Ga4B3Sb7 (No. 160) / r2SCAN meta-GGA / volume 24.1 Å3/atom
KSn2AsBr2 (No. 187) / SevenNet-l3i5 (machine-learned potential) / E_f -0.78 eV per atom
CoFe (No. 187), +1% [0001] uniaxial strain / MEAM (force field) / energy relative to the unstrained structure 1.048 meV per atom / uniaxial stress (+ tensile, − compressive) 2.935 GPa
Hf5Co4Ni (No. 123), (001)-plane biaxial strain: +3%, cell clamped out of plane / GGA-PBEsol / calculated E_g 0.00 eV
ZrCS (No. 12), (001) biaxial strain, ε = -1% / PET-OMat-S (machine-learned potential) / energy relative to the unstrained structure 2.061 meV per atom / average of the two in-plane principal stresses (tension taken as positive) -2.314 GPa
HfSi2 (No. 191) / DFT-LDA (remark: doubtful: it includes the strain energy of another functional's geometry) / ΔE relative to Cmcm 462.7 meV per atom
hexagonal WC, with the lattice vectors of WN / r2SCAN meta-GGA / density of electronic states g(E) within roughly 0.2 eV on either side of the Fermi level 0.118 states/eV per atom
LiSe2NbO7 (No. 63) / PBE+D3(BJ) (remark: without LO-TO splitting) / highest optical phonon frequency at Γ 909 cm⁻¹
K2TaVO6 (No. 225) / HSE06 hybrid DFT / calculated E_g 1.86 eV
rhombohedral LaAlO3 (R-3c), at 6 GPa / HSE06 hybrid DFT / calculated E_g 5.48 eV; vs lab value: LaAlO3 (R-3c) at ambient pressure: band gap 5.6 eV (single crystal, optical measurement)
Mo2ReS6 (No. 156), pressure: 2 GPa / r²SCAN+rVV10 / density of electronic states g(E) within roughly 0.2 eV on either side of the Fermi level 0.275 states/eV per atom / spin polarization around the Fermi energy 56.61 %
Cu2CdSnTe4 (I-42m) / GGA-PBE / volume 31.2 Å3/atom
LiLaCdAs2 (Pmmm), on the lattice of LiLaCdP2 / PET-OMat-S (machine-learned potential) / bulk modulus B 80 GPa
SnGe4SeTe4 (R3m), -0.75% uniaxial strain along [0001] / GGA-PBEsol / calculated E_g 0.41 eV
HfSiC2 (No. 186) / GGA-PBE / conduction-band effective mass 0.52 m_0
β′-TiNi2Al / GGA-PBE / density of electronic states g(E) within roughly 0.2 eV on either side of the Fermi level 0.877 states/eV per atom / mean Fermi velocity ⟨v_F⟩ 2.863 10⁵ m/s / Voigt–Reuss–Hill shear modulus 65.11 GPa / polycrystalline Young's modulus (Hill) 172.6 GPa / elastic modulus C11 213.0 GPa / elastic modulus C12 140.8 GPa; vs lab value: TiNi2Al (phase not stated): Young's modulus 262.3 GPa (reaction phase in brazed joint, nanoindentation)